Calculated properties

PET-MAD-S 1.6+D3(BJ) (machine-learned potential) gives Rb2TeAt6 (I4/m) a V/N of 48 A^3/atom.
r2SCAN meta-GGA predicts that CaZrP2O8 (C2/m, monoclinic) has a ΔEf of -3.1 eV atom⁻¹.
BEEF-vdW predicts that a free-standing 2D crystal of CuV2F12 (P-1, triclinic) (2 layers) has a net spin moment of 0.1 μB per atom.
SCAN+rVV10 predicts that the In4P3Sb(11-20) surface (R3m, rhombohedral) (10.7 Å film) (remark: doubtful: it includes the strain energy of another functional's geometry) has an E_surf of 0.6 J/m².
DFT-LDA gives K2CuO2 (I4/mmm) a net spin moment of 0.2 μB per atom.
r2SCAN meta-GGA predicts that the point defect Mn_Co^{0} (8-fold site) in MnCo2Ga4 (P4/mmm, tetragonal) (28-atom cell) (remark: doubtful) has a D(E) averaged from about 0.4 eV below to about 0.4 eV above EF of 0.467 states/eV per atom and a largest on-site spin moment of 3.313 Bohr magnetons.
r²SCAN+SOC gives Mg substituting for Sc in Sc2Mn3Al (R-3m) (1 in 8) a D(E) averaged from about 0.4 eV below to about 0.4 eV above EF of 0.843 states/eV per atom.
PBEsol+U gives RbCoCl3 (P6_3/mmc, hexagonal) a largest on-site spin moment of 2.645 Bohr magnetons. Measurements on it find an ordered moment of 3.19 μB (for Co, 1.5 K, neutron powder diffraction).